With rev-vdW-DF2, we obtain for delta-TeSb2 (under 1 GPa pressure) a DOS within ~0.2 eV of E_F of 0.069 states/eV per atom.

With DFT-r2SCAN, we obtain for UBi2O6 (P-3m1) (+1.5% biaxial strain in the (0001) plane, other dimensions held) (remark: without LO-TO splitting) a maximum zone-center phonon frequency (no LO-TO splitting) of 635 cm-1.

With DFT-r2SCAN, we obtain for Cu6Fe2SnS8 (P-4m2) (+3% biaxial strain in the (001) plane) (remark: not the ground state) a calculated band gap E_g of 0.00 eV.

As measured, C16H6F4N2O2 (P21/c) at ambient pressure has a volume of 10.29 Å³/atom (100 K, diffraction). Calculations on C16H6F4N2O2 (P2_1/c) (under 2 GPa pressure) with r2SCAN+D3(BJ) yield a volume of 9.1 A^3/atom.

Calculations on Zn4SSe3 (Pmm2) with r2SCANh yield a calculated band gap E_g of 2.61 eV.

Calculations on Cd3Be2Se4Te (R3m) (uniaxially strained by +1% along [0001]) with DFT-r2SCAN yield a calculated band gap E_g of 0.44 eV.

With r2SCAN+D3(BJ), we obtain for TiSn3SSe7 (P3m1) (under 1 GPa pressure) a lattice parameter a of 3.727 Å, a unit-cell edge length c of 24.00 Å, a density ρ of 5.686 g/cm3, a mean distance to the closest neighbouring atom of 2.642 Å, a smallest first-neighbour distance of tin of 2.590 Å and a maximum first-shell Sn–neighbour separation r_max of 2.682 Å.

Calculations on thallous selenide (P-3m1) with WC yield a DOS within ~0.2 eV of E_F of 0.063 states/eV per atom, a modulus of rigidity (Hill average) of 10.05 GPa, an isotropic Young's modulus in the Voigt–Reuss–Hill (VRH) scheme of 26.26 GPa, a stiffness matrix element C11 of 43.25 GPa, a stiffness matrix element C12 of 12.78 GPa and a stiffness matrix element C13 of 20.10 GPa.

With mTASK, we obtain for WMoO6 (R3m) ((0001) in-plane biaxial strain of -1%) an electron effective mass m* of 0.81 mₑ.

With EAM (force field), we obtain for Ta5Mo (P-3m1) a lowest zone-centre optic mode frequency (negative when imaginary) of 94.91 cm-1.

With DFT-PBEsol, we obtain for Y6FeAs2 (P-62m) a heat of formation of -0.67 eV atom⁻¹.

Calculations on CoAgCuAl (Pmmm) (on the lattice of PtAgCuAl) with PBEsol+SOC yield a DOS within ~0.2 eV of E_F of 0.610 states/eV per atom and a largest single-site spin moment (m_max) of 0.001 μB.

With DFT-PBEsol, we obtain for Pb4Zn3Se7 (R3m) a volume of 23.7 A^3/atom.

Calculations on SrCaO2 (P-3m1) (P-3m1-ordered, unlike-pair fraction 25%) with HSE06+BSE yield a binding energy E_b of the lowest-energy direct exciton of 0.583 eV and a 589 nm refractive index with excitonic contributions included of 2.021.

Calculations on GaAlAs2 (Pmc2_1) with DFT-PBEsol (remark: without LO-TO splitting) yield a maximum zone-center phonon frequency (no LO-TO splitting) of 360 cm-1.

With DFT-HSE06, we obtain for TaNb2MoCo8 (P3m1) (under 10 GPa pressure) (remark: doubtful) a volume of 12.7 A^3/atom.